First-principles data

Li3UO4 (I4/mmm)
functional: LDA+U
maximum local spin moment: 1.077 μ_B

NiBa₃O₄ (R-3c, No. 167), uniaxial [11-20] strain of +2.4%, laterally clamped
functional: HSEsol
maximum local spin moment: 1.486 μ_B
total energy per atom referenced to zero strain: 4.611 meV atom⁻¹
uniaxial stress (tension positive): 3.282 GPa

γ-Ni₂SiO₄, (111) plane strained biaxially by +1.5%
functional: DFT-HSE06
maximum local spin moment: 1.745 μ_B
total energy per atom referenced to zero strain: 5.051 meV atom⁻¹
average in-plane normal stress (+ tensile, − compressive): 5.714 GPa
expt.: unstrained Ni2SiO4 (Pnma): ordered moment = 2.03 μB (for Ni, 2 K, neutron powder diffraction)

VNbCuO₆ (P1, No. 1)
functional: PBEsol+U
maximum local spin moment: 0.732 μ_B
hole effective mass (harmonic mean over directions): 1.986 mₑ

CrRb₂F₅ (P4/mmm, No. 123), (001) plane strained biaxially by +4.5%
functional: r²SCAN+rVV10
maximum local spin moment: 2.533 μ_B

VMoS₄ (P-6m2, No. 187)
functional: DFT-HSE06
maximum local spin moment: 1.087 μ_B

NaRuF6 (R-3)
functional: BLYP
maximum local spin moment: 1.989 μ_B

NiGaLa₂O₆ (R-3, No. 148)
functional: DFT-HSE06
maximum local spin moment: 1.221 μ_B

Sr2MnO4 (I4/mmm), +1.2% biaxial strain in the (100) plane
functional: DFT-r2SCAN
remark: not the ground state
maximum local spin moment: 2.569 μ_B
total energy per atom referenced to zero strain: 3.314 meV atom⁻¹
average in-plane normal stress (+ tensile, − compressive): 3.358 GPa
expt.: unstrained Sr2MnO4 (K2NiF4 type, I4/mmm): ordered moment = 2.42 μB (for Mn, along c, neutron diffraction)

NiO (R-3m, No. 166), -3% axial strain in the [1-100] direction
functional: PBEsol+SOC
maximum local spin moment: 1.251 μ_B
magnitude of the largest atomic orbital magnetic moment: 0.119 μ_B
expt.: unstrained NiO (NaCl type, rhombohedrally distorted, R-3m): ordered moment = 1.8 μB (for Ni)

VMoTe₄ (P-6m2, No. 187), -3% axial strain in the [1-100] direction
functional: DFT-r2SCAN
maximum local spin moment: 1.197 μ_B

Ba2NiN2 (Fmmm)
functional: AK13
maximum local spin moment: 1.038 μ_B

Co₃HoB₂ (P6/mmm, No. 191), +1.5% axial strain in the [11-20] direction
functional: DFT-PBEsol
maximum local spin moment: 3.759 μ_B
expt.: unstrained Co3HoB2 (phase not stated): ordered moment = 5.08 μB (for Ho, 4.5 K, neutron diffraction)

InMnGaF6 (P312), -3% biaxial strain in the (0001) plane
functional: DFT-r2SCAN
maximum local spin moment: 4.411 μ_B
total energy per atom referenced to zero strain: 8.330 meV atom⁻¹
average in-plane normal stress (+ tensile, − compressive): -2.680 GPa

ZrNiO₃ (R-3, No. 148), (10-10) plane strained biaxially by +1.5%
functional: DFT-r2SCAN
maximum local spin moment: 1.691 μ_B
total energy per atom referenced to zero strain: 3.765 meV atom⁻¹
average in-plane normal stress (+ tensile, − compressive): 3.508 GPa

CuMoFr₂I₆ (Fm-3m, No. 225)
functional: mBJ
remark: not the ground state
maximum local spin moment: 2.565 μ_B